DFT results

Ni₂MnCa₂ in No. 12; PET-OMat-S (machine-learned potential); bulk modulus B0 55 GPa
Sb4SSe3Te2 in R3m; MACE-MPA-0+D3(BJ) (machine-learned potential); bulk modulus B0 40 GPa
NbZr₃N₂ in No. 38; PET-MAD-S 1.6 (machine-learned potential); bulk modulus B0 177 GPa
In2Ga2Al2SbAs5 in P1; MACE-MPA-0 (machine-learned potential); bulk modulus B0 58 GPa
Sn₃PdLa₂ in No. 8; DFT-PBEsol; bulk modulus B0 73 GPa
Cu₃Ta₄ in No. 191; DFT-HSE06; bulk modulus B0 191 GPa
Nb2MoRu in Fm-3m; PET-OMAD-S (machine-learned potential); bulk modulus B0 224 GPa
Mg8Te7O in P3m1; PET-MAD-S 1.6 (machine-learned potential); bulk modulus B0 40 GPa
Zn₂HgCdTeSe₃ in No. 8; Stillinger-Weber (force field); bulk modulus B0 60 GPa
lanthanum vanadate in No. 88, input structure in space group I41/a; PET-OMAD-S (machine-learned potential); bulk modulus B0 121 GPa; vs experiment: LaVO4 (P21/c): bulk modulus 106 GPa (equation of state)
NaTlCdS2 in C2/m; DFT-r2SCAN; bulk modulus B0 27 GPa
Ti2Ta3VC4 in C2; DFT-PBEsol (remark: doubtful: it relaxed to a cell whose proportions differ from the given one's by over 8%); bulk modulus B0 223 GPa
MgCaTe₂ in No. 123; DFT-r2SCAN; bulk modulus B0 44 GPa
CuPdCa₂P₂ in No. 187; DFT-PBEsol; bulk modulus B0 85 GPa
AlGaTe₂ in No. 62; DFT-PBEsol; bulk modulus B0 32 GPa
Cu₂Ta in No. 69; EAM (force field) (remark: doubtful: it relaxed to a cell whose proportions differ from the given one's by over 8%); bulk modulus B0 118 GPa
Ti3Mo in P4/nmm; EAM (force field) (remark: doubtful: the cell is unstable against strain in DFT); bulk modulus B0 138 GPa
Al₂CS in No. 115; PET-OMAD-S+D3(BJ) (machine-learned potential); bulk modulus B0 121 GPa
Ba4Te3O in Pm-3m; DFT-PBEsol; bulk modulus B0 35 GPa
Ga₂In₂STeSe₂ in No. 6; HSE06+D3(BJ); bulk modulus B0 31 GPa
Cs2PbF6 in P-3m1; DFT (LDA); bulk modulus B0 34 GPa
Ga₄Ir₂Sc in No. 166; SevenNet-0 (machine-learned potential); bulk modulus B0 140 GPa
V₂WS₂Se₄ in No. 8; rVV10; bulk modulus B0 48 GPa
Ga₂La₂Te₃Se in No. 6; DFT-PBEsol; bulk modulus B0 58 GPa
GaGeBi in R-3m; DFT-PBEsol; bulk modulus B0 47 GPa
Na2KPO4 in I-42m; MACE-MPA-0 (machine-learned potential); bulk modulus B0 44 GPa
TiNbGa2 in P4/mmm; PET-OMAD-S (machine-learned potential); bulk modulus B0 130 GPa
SnCuZr₂ in No. 123; SevenNet-l3i5 (machine-learned potential); bulk modulus B0 105 GPa
AlCuTa in No. 74; MACE-MPA-0 (machine-learned potential); bulk modulus B0 190 GPa
Pb₃BeSTe₃ in No. 160; DFT-PBEsol; bulk modulus B0 34 GPa
NiIrScMg in No. 216; DFT-PBEsol; bulk modulus B0 138 GPa
Li₃Cs₂H₅ in No. 12; DFT-PBEsol; bulk modulus B0 18 GPa